{"compound": "Fe2HgK2O5", "space_group": "P2/c, No. 13", "method": "r2SCAN+U", "atomic volume [Å³ per atom]": 17.3}
{"compound": "CrBaCl4", "space_group": "I4/mcm, No. 140", "method": "r2SCAN+rVV10", "magnetic moment per atom [μB/atom]": 0.00}
{"compound": "Al3La2I12Cl3", "space_group": "R32, No. 155", "method": "DFT-r2SCAN", "magnetic moment per atom [μB/atom]": 0.00}
{"compound": "Fe3KO4", "space_group": "I-42d, No. 122", "method": "r2SCAN+U", "atomic volume [Å³ per atom]": 19.1}
{"compound": "Mn4Na3O8", "space_group": "C2/m, No. 12", "method": "DFT-r2SCAN", "maximum local magnetic moment [μB]": 3.28, "magnetisation μ_0M [T]": 0.50}
{"compound": "Sn6Pt6Nb5", "space_group": "C222, No. 21", "method": "DFT-PBE", "density [g/cm3]": 10.48, "decomposition energy ΔE_d (compound minus competing phases) [meV/atom]": 40, "cohesive energy [eV atom⁻¹]": 5.58, "density of states at the Fermi energy [per eV per atom]": 0.62}
{"compound": "ScCs3Cl6", "space_group": "I4/m, No. 87", "method": "DFT-HSE06", "calculated min. direct gap [eV]": 5.70}
{"compound": "Cr2Si5O12", "space_group": "C222", "method": "r2SCAN+U", "density [g/cm3]": 2.69, "decomposition energy ΔE_d (compound minus competing phases) [meV/atom]": 72}
{"compound": "PtHfGe", "space_group": "Pnma, No. 62", "method": "r2SCAN+rVV10", "atomic volume [Å³ per atom]": 16.6}
{"compound": "Fe(CN)2", "space_group": "P42/mnm", "method": "DFT-r2SCAN", "magnetic moment per atom [μB/atom]": 0.00}
{"compound": "perovskite neodymium manganite", "method": "r2SCAN+U+rVV10", "remark": "4f moments left out; the magnetic order is undecided", "maximum local magnetic moment [μB]": 3.36, "magnetisation μ_0M [T]": 0.78, "unsigned degree of spin polarisation at E_F [%]": 100, "FM stabilisation energy against the most favourable competing order [meV per magnetic atom]": 5, "lab value": "ordered moment 3.22 μB (for Mn, 1.5 K, neutron powder diffraction)"}
{"compound": "GaZnCsTe3", "space_group": "C2221, No. 20", "method": "DFT-r2SCAN", "formation energy from the elements [eV atom⁻¹]": -0.72}